- AlTaO4 (No. 65), W-for-Ta substitution, sublattice concentration 1/4: AM05 net spin magnetic moment per cell 0.999 μ_B, maximum atom-resolved spin moment 0.282 μ_B
- MgAgAs-type ScAuSn: GGA-PBE atomic volume 23.0 Å³/atom; vs experiment: volume = 22.04 Å³/atom (diffraction)
- Ta2WMo2 (Cm): PET-OMat-S (machine-learned potential) lowest zone-center optical phonon frequency (negative if imaginary) 119.7 cm-1
- AuBe5-type ZrNi5: r²SCAN maximum atom-resolved spin moment 0.689 μ_B
- MgZnO2 (Pmn21): mBJ computed widest band gap in the vicinity of the Fermi level 3.560 eV, computed HOMO-LUMO gap 3.560 eV; vs experiment: Mg0.5Zn0.5O (alloy): band gap = 4.5 eV (film)
- TiS3, freestanding sheet: LDA EA 5.38 eV
- beta-InSe (P63/mmc), Ge substituting for In, under -4.5% of biaxial strain in the (0001) plane, 1 in 16: HSE03 (remark: doubtful) net spin magnetic moment per cell 0.500 μ_B, maximum atom-resolved spin moment 0.064 μ_B
- BaZn2Sn2 (No. 129): GGA-PBEsol length of lattice vector a 4.723 Å, lattice constant c 11.07 Å, calculated density 6.798 g/cc, mean nearest-neighbour (NN) spacing 2.878 Å, shortest nearest-neighbor distance 2.646 Å; vs experiment: a = 4.69, c = 11.33 Å (CaBe2Ge2 type, X-ray diffraction), density = 6.63 g/cm³ (CaBe2Ge2 type, measured density)
- zinc-blende HgSe(110) surface (No. 216), 8.7 Å thick: SCAN EA 4.79 eV
- SrAl4 (I4/mmm), (100) surface, 8.8 Å film: GGA-PBE work function Φ 3.75 eV; vs experiment: SrAl4 (body-centred tetragonal, I4/mmm): work function = 3.05 eV (film, (001) face, UPS secondary electron cutoff)
- NbPdSi (No. 62), Ni-for-Pd substitution, 25% Ni doping: r²SCAN N(E) within ~0.4 eV of E_F 0.539 states/eV per atom
- CsO (Immm), (010) surface, 6.4 Å film: GGA-PBEsol surface energy σ 0.16 J/m²
- In6AlP5As2 (No. 160), Si-for-In substitution (site 3 of 6), 16.7% Si doping: GGA-PBE length of lattice vector a 4.195 Å, lattice constant c 70.36 Å, mean distance between the dopant and its 4 nearest neighbours 2.446 Å, volume change per atom -3.460 %
- SnSiC2 (R3m), (11-20) surface, 10.0 Å film: r²SCAN EA 4.55 eV
- ordered GeS0.5Se0.5 (No. 31): rev-vdW-DF2 incompressibility 30 GPa
- PbSiC2 (No. 156): GGA-PBEsol computed HOMO-LUMO gap 0.047 eV
- In5Al3P3Sb5 (No. 6): GGA-PBEsol computed energy band gap 0.00 eV
- Cr5Te8 (No. 12), Mn-for-Cr substitution (7-fold site), sublattice concentration 1/10: LDA (remark: doubtful) N(E) within ~0.4 eV of E_F 0.554 states/eV per atom
- double perovskite Cs2AgInF6, O-for-F substitution, 8.33% O doping: PW91 net spin magnetic moment per cell 0.998 μ_B, maximum atom-resolved spin moment 0.350 μ_B
- L10 AuCu (P4/mmm), (110) surface, 8.0 Å film: MACE-MPA-0 (machine-learned potential) surface energy σ 1.00 J/m²
- GeSiP2 (Cm): PBE+D3(BJ) orientationally averaged effective hole mass (harmonic average) 0.317 m₀, G_VRH 33.16 GPa, Young's modulus (Voigt–Reuss–Hill average) 77.75 GPa
- SnSi5(11-20) surface (No. 156), slab thickness 7.9 Å, H-passivated: GGA-PBE EA 3.51 eV
- SnGe2Te3 (Cm), (010) surface, 6.4 Å film: GGA-PBE EA 4.09 eV
- ordered Hf0.5Ti0.5O2(010) surface (No. 18), 10.1 Å thick: rev-vdW-DF2 (remark: doubtful: it includes the strain energy of another functional's geometry) surface energy σ 1.44 J/m²
- LiGaTe2, (11-20)-oriented film, film thickness ~11 Å, plane indexed on the ordered lattice: HSEsol ionization potential 5.76 eV
- Na4CuPdF8 (No. 2): GGA-PBEsol v_t (polycrystal) 2.053 km s⁻¹, Θ_D (elastic) 292.8 K
- NbMoS4 (P-6m2), Ti substituting for Nb, 1 in 4: PW91 N(E) within ~0.4 eV of E_F 0.357 states/eV per atom, net spin magnetic moment per cell 0.002 μ_B, maximum atom-resolved spin moment 0.001 μ_B
- SnGeSi(100) surface (No. 12), slab thickness 18.7 Å, H-passivated: GGA-PBEsol ionization potential 4.22 eV
- Fe3Co2, (0001)-oriented film, film thickness ~8 Å, {111}-oriented with respect to the parent cubic axes: r²SCAN N(E) within ~0.2 eV of E_F 0.631 states/eV per atom, spin polarization ratio near the Fermi energy -54.64 %, maximum atom-resolved spin moment 2.893 μ_B
- ordered Hf0.25Zr0.75O2 (No. 121), neutral Zr vacancy (site 1 of 2), cell size N_atoms = 24: GGA-PBE mean radial displacement of the defect's first coordination shell (positive outward) 0.201 Å, maximum host-atom displacement Δr_max 0.254 Å
- ZrNiSi2 (Pmn21): PET-OMat-S (machine-learned potential) G_VRH 63.51 GPa, Young's modulus (Voigt–Reuss–Hill average) 165.4 GPa
- ordered Hf0.5Zr0.5N (No. 123): GGA-PBE lowest zone-center optical phonon frequency (negative if imaginary) 171.7 cm-1